DFT results

Calculations on NbMoAs$_{4}$ (P1) with PET-OMAD-S (machine-learned potential) yield a cell volume per atom of 17.2 Å³/atom.
With PBE+D3(BJ), we obtain for CaCdCl$_{4}$ (C2/m) a cell volume per atom of 26.2 Å³/atom.
Calculations on ZnPb (Pm-3m) with GGA-PBE yield a cell volume per atom of 24.5 Å³/atom.
Calculations on PdPt$_{3}$Ge$_{4}$ (Pm) with GGA-PBEsol yield a cell volume per atom of 16.1 Å³/atom.
With MACE-MPA-0 (machine-learned potential), we obtain for In3Ga3As2P4 (Cm) a cell volume per atom of 24.7 Å³/atom.
In experiments on Si (Fd-3m), the volume is 20.02 Å³/atom (diffraction). With PW91, we obtain for diamond cubic Si (Fd$\bar{3}$m) a cell volume per atom of 20.5 Å³/atom.
With PET-OMat-S (machine-learned potential), we obtain for W2Cr2PN3 (P3m1) a cell volume per atom of 10.3 Å³/atom.
With GGA-PBE, we obtain for Co$_{4}$N (Pm$\bar{3}$m) a cell volume per atom of 10.3 Å³/atom.
With SevenNet-0 (machine-learned potential), we obtain for Co$_{3}$ZnSi$_{5}$ (P3m1) a cell volume per atom of 13.1 Å³/atom.
Calculations on CoNiGe$_{2}$ (Pmc2$_{1}$) with PET-OMAD-S (machine-learned potential) yield a cell volume per atom of 12.9 Å³/atom.
Calculations on Tl$_{2}$FeGeTe$_{4}$ (I$\bar{4}$2m) with GGA-PBEsol yield a cell volume per atom of 29.2 Å³/atom.
With LDA, we obtain for ZrSnSe4 (P2/m) a cell volume per atom of 24.9 Å³/atom.